Computed values

When Pb [Fm-3m, no. 225] (pressure: 2 GPa) is calculated with GGA-PBEsol, the volume is 28.9 Å³ per atom. Experimentally, Pb (Fm-3m) at ambient pressure has a volume of 30.33 Å³/atom (diffraction).
We ran GGA-PBE on Cr<sub>4</sub>MoN<sub>5</sub> [R-3m, no. 166] and found that its density is 6.735 g/cm³, its mean distance to the nearest neighbour is 2.079 Å, its lattice constant a is 2.945 Å, its lattice constant c is 36.82 Å and its mean distance from the Cr site to its 6 nearest neighbours is 2.079 Å.